Calculated properties

formula & symmetry & case & theory & remark & result & experiment \\
\hline
GaIn2N2As & Imm2, No. 44 & - & r²SCAN & without LO-TO splitting & ω_max(Γ) 571 cm^-1 & - \\
TiZrBa2O6 & P4/mmm, No. 123 & uniaxial strain ε = +0.5% along [001] & GGA-PBEsol & doubtful & average electron effective mass 0.67 m_0 & - \\
BaGe2P2 & I4/mmm & - & PET-MAD-S 1.6 (machine-learned potential) & - & softest optical mode frequency at q = 0 (negative if unstable) 31.99 cm^-1 & - \\
rock-salt SiC & Fm-3m & - & GGA-PBE & doubtful: it includes the strain energy of another functional's geometry & energy relative to the R3m phase 726.0 meV/atom & - \\
ReSeTe & - & two-dimensional structure & GGA-PBEsol & - & WF 3.7 eV & - \\
WS2 & P6_3/mmc, No. 194 & uniaxial strain ε = +1.5% along [1-100] & PBE+D3(BJ) & - & mean transverse normal strain -0.246 % & - \\
B1 LaP & - & (001)-plane biaxial strain: -1.5% & PBE+D3(BJ) & without LO-TO splitting & ω_max(Γ) 206 cm^-1 & - \\
B2 GaCo & - & (001)-plane biaxial strain: -1.5% & GGA-PBEsol & - & density of states within about 0.2 eV of the Fermi energy 0.565 states/eV per atom; avg. Fermi velocity v_F 3.029 10⁵ m/s; strain energy 1.532 meV/atom; average in-plane normal stress (+ tensile, − compressive) -1.437 GPa & - \\
ordered Sc0.5In0.5N & R-3m, No. 166 & 12 GPa & GGA-PBEsol & without LO-TO splitting & ω_max(Γ) 623 cm^-1 & - \\
Cs3CoBr5 & I4/mcm & - & r²SCAN & - & net magnetic moment μ 0.3 μB per atom & - \\
ordered Mg0.5Zn0.5O & R-3m, No. 166 & - & r2SCAN+D4 & - & calculated electronic band gap 3.3 eV & Mg0.5Zn0.5O (alloy, P63mc): band gap = 4.5 eV (film) \\
NbTaLi2O6 & R-3, No. 148 & (0001)-plane biaxial strain: -4.5% & GGA-PBEsol & - & perpendicular strain ε_⊥ along the (0001) normal 3.373 % & - \\